Simulation summary

Al2HfMgO6 (P4/mmm) by DFT-PBEsol -> volume per atom 9 A^3/atom
Al4Co2IrNi (Pmmm) by DFT-PBEsol -> volume per atom 12 A^3/atom
rock-salt ClK, under 3 GPa by DFT-PBE -> volume per atom 28 A^3/atom [measured: ClK (Fm-3m) at ambient pressure: volume = 31.08 Å³/atom (298 K, diffraction)]
Co3PdGe4 (Pm) by DFT-r2SCAN -> volume per atom 14 A^3/atom
Co7Pd (Fmmm) by vdW-DF-cx -> volume per atom 11 A^3/atom
Al (Fm-3m) by MEAM (force field) -> volume per atom 17 A^3/atom [measured: volume = 16.60 Å³/atom (diffraction)]
AlCl3 (C2/m), uniaxial [010] strain of -1% by PBE+D3(BJ) -> volume per atom 22 A^3/atom [measured: unstrained AlCl3 (C2/m): volume = 22.09 Å³/atom (diffraction)]
diamond cubic Si (Fd-3m) by DFT-PBEsol -> volume per atom 20 A^3/atom [measured: volume = 20.02 Å³/atom (298 K, diffraction)]